orthorhombic WPt (space group Pmma) by DFT (PBEsol) (remark: without LO-TO splitting) -> highest Γ-point phonon frequency 187 1/cm
La2MnO2 (space group I4/mmm) by DFT (PBEsol) (remark: not the ground state; without LO-TO splitting) -> highest Γ-point phonon frequency 401 1/cm
VInO2 (space group R-3m) by MACE-MPA-0 (machine-learned potential) (remark: without LO-TO splitting) -> highest Γ-point phonon frequency 526 1/cm
orthorhombic In3Ga2P3As2 (space group Imm2) by DFT (PBEsol) (remark: without LO-TO splitting) -> highest Γ-point phonon frequency 338 1/cm
tetragonal NaAlS2 (space group P-4m2) by PET-OMAD-S (machine-learned potential) (remark: without LO-TO splitting) -> highest Γ-point phonon frequency 484 1/cm
trigonal Ru3IrNi2 (space group P3m1) by PET-OMat-S (machine-learned potential) (remark: without LO-TO splitting) -> highest Γ-point phonon frequency 270 1/cm
orthorhombic Ag3PS4 (space group Pmn2_1), +1% biaxial strain in the (001) plane by CHGNet 0.3.0 (machine-learned potential) (remark: without LO-TO splitting) -> highest Γ-point phonon frequency 389 1/cm
cubic ordered Cd0.75Zn0.25S (space group P-43m) by DFT (PBEsol) (remark: without LO-TO splitting) -> highest Γ-point phonon frequency 298 1/cm
LaYPdGa (space group Amm2) by MACE-MPA-0 (machine-learned potential) (remark: doubtful: it relaxed to a cell whose proportions differ from the given one's by over 8%; without LO-TO splitting) -> highest Γ-point phonon frequency 145 1/cm
cubic HfPdCuIn (space group F-43m) by hybrid DFT (HSE06) (remark: without LO-TO splitting) -> highest Γ-point phonon frequency 158 1/cm
orthorhombic LaCo3Pd2 (space group Cmmm), -2% uniaxial strain along [010] by DFT (r2SCAN) (remark: without LO-TO splitting) -> highest Γ-point phonon frequency 286 1/cm
orthorhombic Zn2GeO4 (space group Imma), on the lattice of Zn2SiO4 by DFT (PBEsol) (remark: without LO-TO splitting) -> highest Γ-point phonon frequency 803 1/cm [measured: unstrained Zn2GeO4 (R-3): highest zone-centre phonon = 802 cm⁻¹ (micro-Raman)]
tetragonal ordered Ga0.2Al0.8Sb (space group I-4) by DFT (PBEsol) (remark: without LO-TO splitting) -> highest Γ-point phonon frequency 310 1/cm
HfNbCSb (space group P63mc) by PET-OMat-S (machine-learned potential) (remark: without LO-TO splitting) -> highest Γ-point phonon frequency 575 1/cm
tetragonal Be2Mg2SeTe3 (space group P-4m2), on the lattice of Be2Mg2STe3 by MACE-MPA-0+D3(BJ) (machine-learned potential) (remark: without LO-TO splitting) -> highest Γ-point phonon frequency 510 1/cm
orthorhombic In2S (space group Cmcm) by PET-OMat-S (machine-learned potential) (remark: without LO-TO splitting) -> highest Γ-point phonon frequency 138 1/cm
Y3Au3Ag3Al2Ga (space group Imm2) by DFT (r2SCAN) (remark: without LO-TO splitting) -> highest Γ-point phonon frequency 220 1/cm
luzonite-type InGa3P4 (space group P-43m) by GFN1-xTB (tight binding) (remark: without LO-TO splitting) -> highest Γ-point phonon frequency 338 1/cm
tetragonal PdCuIn4 (space group I422) by PET-OMat-S (machine-learned potential) (remark: without LO-TO splitting) -> highest Γ-point phonon frequency 177 1/cm
tetragonal Tl2MgF4 (space group I4/mmm) by DFT (r2SCAN) (remark: without LO-TO splitting) -> highest Γ-point phonon frequency 462 1/cm
orthorhombic Sr2Ru4Ge2AsP (space group Amm2), -2% biaxial strain in the (100) plane by DFT (r2SCAN) (remark: without LO-TO splitting) -> highest Γ-point phonon frequency 387 1/cm
tetradymite-type Bi2Te2Se (space group R-3m), +3% uniaxial strain along [1-100], other dimensions held by r²SCAN+D3(BJ) (remark: without LO-TO splitting) -> highest Γ-point phonon frequency 150 1/cm [measured: unstrained Bi2Te2Se (R-3m): highest zone-centre phonon = 157.7 cm⁻¹ (8 K, Raman scattering)]
Au4AgIn (space group C2/m), +1.6% uniaxial strain along [001], other dimensions held by hybrid DFT (HSE06) (remark: without LO-TO splitting) -> highest Γ-point phonon frequency 139 1/cm
tetragonal MgLa2Y (space group I-4m2) by DFT (PBEsol) (remark: without LO-TO splitting) -> highest Γ-point phonon frequency 192 1/cm
tetragonal RhCu8 (space group I4/mmm) by GFN1-xTB (tight binding) (remark: without LO-TO splitting) -> highest Γ-point phonon frequency 154 1/cm
tetragonal WO3 (space group P-42_1m), -2.25% biaxial strain in the (100) plane by DFT (r2SCAN) (remark: without LO-TO splitting) -> highest Γ-point phonon frequency 1051 1/cm
trigonal Hf2MoSiC4 (space group P3m1), +2.25% uniaxial strain along [1-100], other dimensions held by PET-OMAD-S (machine-learned potential) (remark: without LO-TO splitting) -> highest Γ-point phonon frequency 723 1/cm
tetragonal Co4Al3Si (space group P4/mmm) by DFT (PBEsol) (remark: without LO-TO splitting) -> highest Γ-point phonon frequency 416 1/cm
Ni3C (space group R-3c), +1.2% biaxial strain in the (0001) plane by DFT (r2SCAN) (remark: without LO-TO splitting) -> highest Γ-point phonon frequency 682 1/cm
orthorhombic NiAlGa (space group Amm2) by PET-OMat-S (machine-learned potential) (remark: without LO-TO splitting) -> highest Γ-point phonon frequency 380 1/cm
Zn2PAt (space group I-42d) by DFT (PBEsol) (remark: without LO-TO splitting) -> highest Γ-point phonon frequency 403 1/cm
rhombohedral Cd6HgSe3Te4 (space group R3m) by DFT (r2SCAN) (remark: without LO-TO splitting) -> highest Γ-point phonon frequency 189 1/cm